Calculated properties

Al2Sc3Y3N8 (#160) / DFT-HSE06 / calculated smallest direct gap 1.862 eV
GaIn4P3As2 (#44) / DFT-PBEsol (remark: doubtful: the gap is so narrow that the bands may be crossed or inverted) / calculated band gap 0.14 eV
Zr4PtCu (I422), +2% biaxial strain in the (100) plane / BEEF-vdW / volume 20.3 Å³/atom
C7H3F2N (P21/m) / r2SCAN+D3(BJ) (remark: without LO-TO splitting) / highest zone-center phonon frequency 3239 cm-1
Zn2Mg (#15) / DFT-r2SCAN / shortest distance from Zn to its first shell of neighbours 2.694 Å / longest distance from Zn to its first shell of neighbours 3.130 Å
Ru (#225) / MS2 / volume 13.4 Å³/atom; vs experiment: Ru (P63/mmc): volume = 13.55 Å³/atom (diffraction)
Al6AgCu2Co6 (#69) / PET-OMat-S (machine-learned potential) / formation energy -0.24 eV/atom
Hg2Au4Y (#139) / DFT-r2SCAN / reflectance at 589 nm 63.81 % / refractive index at 589 nm 2.671 / extinction coefficient at 589 nm 4.005 / extinction coefficient at 193 nm 1.611
TiRbSe2 (#15) / DFT-HSE06 / largest spin moment on one atom 0.898 μB
LiMnAu2 (Fm-3m) / DFT-r2SCAN / net magnetic moment 1.12 μB/atom
CoFe3Nb2 (#166) / MACE-MPA-0 (machine-learned potential) / volume 13.2 Å³/atom
Zn3AuCd2 (#166) / DFT-PBEsol / density of states within about 0.2 eV of the Fermi level 0.248 states/eV per atom
GaCo4Mg3 (#123), lattice parameters set to Mg3Rh4Ga values / DFT (LDA) / density of states within about 0.2 eV of the Fermi level 1.434 states/eV per atom / spin polarisation near the Fermi level -58.22 % / largest spin moment on one atom 0.765 μB
AlNa3F6 (#139) / DFT-HSE06 / volume 14.5 Å³/atom; vs experiment: AlNa3F6 (P21/c): volume = 11.79 Å³/atom (295 K, diffraction)
NiW3Ti2 (#5), under 2 GPa pressure / AM05 / density of states within about 0.2 eV of the Fermi level 0.932 states/eV per atom
Hg4Zn4SeSTe6 (P1), +3.6% biaxial strain in the (001) plane / DFT-r2SCAN / lattice constant a 8.742 Å / lattice constant b 8.748 Å / lattice constant c 8.630 Å / density 6.462 g/cm³ / mean distance to the nearest neighbour 2.619 Å / shortest distance from Se to its first shell of neighbours 2.510 Å